Calculations on LaPdPb2 [Cmcm] with GGA-PBEsol yield a lowest ω_opt(Γ) (< 0 if imaginary) of -37.22 1/cm.

Calculations on YPd [Pnma] with r²SCAN yield an electronic DOS in a window of about ±0.2 eV centered on the Fermi energy of 0.621 states/eV per atom.

With rVV10, we obtain for NiTe2 [R-3m] an electronic DOS in a window of about ±0.2 eV centered on the Fermi energy of 0.673 states/eV per atom and a mean Fermi speed of 4.371 10⁵ m/s.

With LDA+U, we obtain for Cu4Al2InBS8 [C2] a calculated band-gap energy of 1.90 eV.

With r²SCAN, we obtain for CsAlSe2O8 [P-3m1] (at 8 GPa) a volume of 14.5 Å3/atom.

Calculations on Cr9Ir [C2/m] with PBEsol+DMFT yield a highest long-lived on-site d-electron moment in the paramagnetic (PM) phase of 0.325 Bohr magnetons, a maximum equal-time d-shell moment of 1.983 Bohr magnetons and a QP mass enhancement of 1.290.

Calculations on URh2Ge2 [I4/mmm] (+1.6% uniaxial strain along [100]) with HSE12s yield a calculated band-gap energy of 0.00 eV. In the lab, unstrained URh2Ge2 (phase not stated) shows a band gap of 0 eV (a metal, no gap).

Calculations on PtSe2 [P21/c] with rev-vdW-DF2 yield a calculated band-gap energy of 0.80 eV. In experiments on PtSe2 (1T, P-3m1), the band gap is 0.62 eV (film, bilayer, scanning tunneling spectroscopy).

Calculations on hexagonal diamond Si [P63/mmc] (applied [11-20]–[0001] shear of +1.5%) with sX-LDA (remark: doubtful) yield an electron band mass of 0.26 m_0. As measured, unstrained Si (Fd-3m) has an electron mass of 0.191 mₑ (the transverse mass).

Calculations on FeZn2Al6 [P-62m] (+1% isotropic strain within the (0001) plane) with rMS-RPBEl yield a calculated band-gap energy of 0.00 eV.

Calculations on CaVB3O7 [Cmme] with PBE+U yield a maximum site-projected spin moment of 1.910 Bohr magnetons.

Calculations on a two-dimensional (2D) nanosheet of ordered GeS0.5Se0.5 with GGA-PBEsol (remark: without LO-TO splitting) yield a highest optical phonon frequency at Γ of 312 1/cm.